DFT results

Within DFT (PBEsol), monoclinic ordered W$_{0.6}$Mo$_{0.4}$C in Cm (biaxially strained by +1.5% in the (100) plane, cell otherwise fixed) is found to have a calculated E$_{gap}$ of 0.0 eV. cubic tungsten trioxide in Pm$\bar{3}$m (under uniaxial strain of +2% in the [001] direction) was studied in MACE-MPA-0 (machine-learned potential), where its total energy per atom referenced to zero strain equals 8.965 meV atom⁻¹ and its uniaxial stress (tension positive) equals 9.716 GPa. tetragonal KRbO in P4/nmm was studied in DFT (PBEsol), where its cell volume per atom equals 24 A^3/atom. Within PBE+D3(BJ), trigonal MoVSe$_{3}$S in P3m1 (at 3 GPa) is found to have a cell volume per atom of 18 A^3/atom. MgSnO2 in P4mm (at 4 GPa) was studied in PBEsol+D3, where its CBM effective mass equals 0.42 m_e. cubic PtTiSi in F$\bar{4}$3m was studied in RPBE, where its cell volume per atom equals 17 A^3/atom. Within DFT (PBE), HfNbN2 in P-6m2 (+1% uniaxial strain along [11-20]) is found to have a cell volume per atom of 11 A^3/atom. monoclinic Si$_{4}$CGe$_{3}$ in Pm (under uniaxial strain of +2.4% in the [001] direction) was studied in DFT (PBE), where its unit-cell parameter a equals 6.479 Å, its lattice parameter b equals 3.754 Å, its length of lattice vector c equals 12.66 Å, its density ρ equals 3.692 g/cc, its average nearest-neighbor distance equals 2.219 Å and its minimum distance from C to its nearest neighbors equals 1.941 Å. tetragonal Ir$_{2}$TiTa in P4/mmm was studied in DFT (PBEsol), where its lowest ω$_{opt}$(Γ) (< 0 if imaginary) equals 90.54 1/cm. Within DFT (PBEsol), trigonal Al$_{5}$Cu in P$\bar{3}$m1 (under uniaxial strain of -4.5% in the [0001] direction) is found to have a unit-cell parameter a of 2.875 Å, a length of lattice vector c of 25.65 Å, a density ρ of 3.590 g/cc, an average nearest-neighbor distance of 2.664 Å, a minimum distance from Al to its nearest neighbors of 2.537 Å and a maximum distance from Al to its first-shell neighbors of 2.875 Å. Within SevenNet-0 (machine-learned potential), trigonal NbTiBa$_{2}$Se$_{6}$ in P$\bar{3}$m1 (remark: without LO-TO splitting) is found to have a maximum zone-center phonon frequency (no LO-TO splitting) of 231 1/cm. orthorhombic Sn$_{4}$Ir in Ccce (biaxially strained by +1.5% in the (001) plane) was studied in r2SCAN meta-GGA, where its unit-cell parameter a equals 6.439 Å, its lattice parameter b equals 11.84 Å, its length of lattice vector c equals 6.216 Å, its density ρ equals 9.351 g/cc, its average nearest-neighbor distance equals 2.769 Å and its minimum distance from Ir to its nearest neighbors equals 2.769 Å. hexagonal Mn$_{2}$PCl in P$\bar{6}$m2 (at the lattice parameters of Mn$_{2}$AsCl) was studied in DFT (PBE), where its average nearest-neighbor distance equals 2.602 Å and its mean P-site bond distance (CN = 6) equals 2.506 Å. Measurements on unstrained KF (NaCl type, Fm-3m) find a static permittivity of 5.5 (infrared reflectivity oscillator fit). Within PBE+D3(BJ), carobbiite (potassium fluoride) (under uniaxial strain of -1% in the [001] direction) is found to have a static dielectric constant of 6. Within DFT (PBEsol), orthorhombic Mo$_{5}$WNb in Fmm2 (under uniaxial strain of -1.6% in the [001] direction) is found to have a unit-cell parameter a of 3.157 Å, a lattice parameter b of 4.487 Å, a length of lattice vector c of 30.72 Å, a density ρ of 11.55 g/cc, an average nearest-neighbor distance of 2.688 Å and a minimum distance from W to its nearest neighbors of 2.685 Å. In experiments on Ba2YNbO6 (Fm-3m), the volume is 14.99 Å³/atom (diffraction). Within MACE-MPA-0 (machine-learned potential), double perovskite BYNO is found to have a cell volume per atom of 16 A^3/atom. Y2ScInN4 in P2/m (-2.4% biaxial strain in the (001) plane) was studied in DFT (PBEsol), where its harmonic mean of the directional hole effective masses equals 0.435 m_e, its total energy per atom referenced to zero strain equals 19.99 meV atom⁻¹ and its mean biaxial stress (tension positive) equals -10.38 GPa. Within DFT (PBEsol), tetragonal AlZnScC$_{2}$ in P$\bar{4}$m2 is found to have a harmonic mean of the directional hole effective masses of 2.165 m_e. When Pt3Mn (Pm-3m) is measured, the net moment is 1.01 μB/atom (give or take 0.08, on a bulk sample). L12 Pt$_{3}$Mn in Pm$\bar{3}$m (magnetic ordering: ferromagnetic) was studied in r2SCAN meta-GGA, where its magnetization M equals 1.2 μB per atom. rhombohedral PbB$_{2}$VO$_{6}$ in R$\bar{3}$ was studied in MACE-MPA-0 (machine-learned potential), where its elastic stiffness coefficient c$_{44}$ equals 30.38 GPa, its Poisson's ratio ν$_{H}$ in the Hill approximation equals 0.321, its v$_{L}$ (polycrystal) equals 5.279 km/s, its v$_{t}$ (polycrystal) equals 2.708 km/s and its elastic Debye temperature θ$_{D}$ equals 398.9 K. tetragonal Al$_{8}$Mn$_{4}$Lu in I4/mmm (at 4 GPa) was studied in DFT-LDA, where its calculated E$_{gap}$ equals 0.0 eV. Experimentally, VO (Fm-3m) has a density of 5.55 g/cm³ (298 K) and a = 4.09 Å (rock-salt). cubic vanadium monoxide was studied in DFT (PBE) (remark: not the ground state), where its density ρ equals 5.785 g/cc, its average nearest-neighbor distance equals 2.126 Å, its unit-cell parameter a equals 4.252 Å and its mean O-site bond distance (CN = 6) equals 2.126 Å. When unstrained AgSnF6 (P-1) is measured, the volume is 14.73 Å³/atom (diffraction). Within SevenNet-l3i5 (machine-learned potential), AgSnF6 in P-1 (+3% biaxial strain in the (001) plane) (remark: doubtful: it relaxed to a cell whose proportions differ from the given one's by over 8%) is found to have a cell volume per atom of 17 A^3/atom. orthorhombic VTiSi$_{4}$ in Amm2 (biaxially strained by +2.4% in the (010) plane, cell otherwise fixed) was studied in DFT (PBEsol), where its density of electronic states g(E) within roughly 0.2 eV on either side of the Fermi level equals 0.534 states/eV per atom and its mean biaxial stress (tension positive) equals 7.475 GPa. In experiments on GaAs (F-43m), the volume is 22.59 Å³/atom (diffraction). gallium arsenide was studied in GFN1-xTB (tight binding), where its cell volume per atom equals 24 A^3/atom. Within r2SCAN+rVV10, W2Mo2S3Te5 in Pm (remark: doubtful: it includes the strain energy of another functional's geometry) is found to have an E$_{f}$ of -0.4 eV/atom. Within MACE-MPA-0+D3(BJ) (machine-learned potential), wurtzite aluminum antimonide in P6$_{3}$mc (biaxially strained by +1.5% in the (0001) plane) is found to have a total energy per atom referenced to zero strain of 4.505 meV atom⁻¹ and a mean biaxial stress (tension positive) of 1.632 GPa. cubic GaAgPtZn in F$\bar{4}$3m was studied in DFT (PBE), where its cell volume per atom equals 16 A^3/atom. tetragonal Sn$_{2}$LaKO$_{6}$ in P4/mmm (biaxially strained by +3% in the (001) plane, cell otherwise fixed) was studied in SevenNet-l3i5 (machine-learned potential), where its total energy per atom referenced to zero strain equals 24.48 meV atom⁻¹ and its mean biaxial stress (tension positive) equals 8.781 GPa. NaLiBa6N2 in P-6m2 (+3% biaxial strain in the (0001) plane) was studied in RPBE, where its calculated E$_{gap}$ equals 0.0 eV. Within DFT (PBEsol), Zn3CdSO3 in Pm, No. 6 ((001)-plane biaxial strain: +0.75%) is found to have a total energy per atom referenced to zero strain of 0.601 meV atom⁻¹ and a mean biaxial stress (tension positive) of 0.848 GPa. rhombohedral In$_{3}$Sc$_{4}$N$_{7}$ in R$\bar{3}$m (R$\bar{3}$m atomic arrangement with 43% mixed pairs) was studied in DFT (PBE), where its CBM effective mass equals 0.73 m_e.